Computed values

GaSbSTe2 in #160
functional: DFT-LDA
V/N: 25.8 Å^3/atom

W2InCuO8 in #15
functional: PET-OMat-S (machine-learned potential)
V/N: 12.2 Å^3/atom
measured: volume = 11.68 Å³/atom (diffraction)